Calculated properties

## cubic perovskite ZrSrO3
PBE results
volume: 14.5 Å³/atom
measured: ZrSrO3 (Pnma): volume = 13.79 Å³/atom (diffraction)

## cubic ZrBaO3, relaxed from Pm-3m
PBE results
volume: 15.3 Å³/atom
measured: volume = 14.73 Å³/atom (diffraction)

## cubic K2TeCl6 (Fm-3m), at 4 GPa
PBE results
volume: 25.7 Å³/atom
measured: K2TeCl6 (Fm-3m) at ambient pressure: volume = 28.96 Å³/atom (diffraction)

## Ga2ZnS4 (I-42m)
PBE results
volume: 21.6 Å³/atom

## NbTa3CN3 (Cm), at 12 GPa
PET-OMAD-S (machine-learned potential) results
volume: 12.5 Å³/atom

## 1T-HfSe2 (P-3m1)
PBE+D3(BJ) results
volume: 24.2 Å³/atom

## Ti2WNbO8 (P2/m), (010) in-plane biaxial strain of +1%
PBE results
volume: 11.3 Å³/atom

## Nb5Al2C3 (R-3m)
PET-OMAD-S (machine-learned potential) results
volume: 13.7 Å³/atom

## In3PSb2 (Imm2), +0.75% uniaxial strain along [100]
revPBE+D3 results
volume: 32.5 Å³/atom

## ordered PbS0.75Se0.25 (R-3m), (0001) in-plane biaxial strain of -1%
optB88-vdW results
volume: 28.0 Å³/atom

## GaAlP2 (Pmc21), +1.2% uniaxial strain along [001]
GFN1-xTB (tight binding) results
volume: 22.1 Å³/atom

## ordered Mg0.5Zn0.5O (P4/mmm)
PET-OMAD-S (machine-learned potential) results
volume: 9.5 Å³/atom

## Si4GeCSn2 (Cm)
MACE-MPA-0 (machine-learned potential) results
volume: 21.2 Å³/atom

## Ba2ZrTiO6 (P4mm), +3% biaxial strain in the (001) plane
PBEsol results
volume: 14.2 Å³/atom

## Cd2Zn2S3Se (P3m1)
Stillinger-Weber (force field) results
volume: 22.8 Å³/atom

## NbTi3 (Pm-3m)
rev-vdW-DF2 results
volume: 17.3 Å³/atom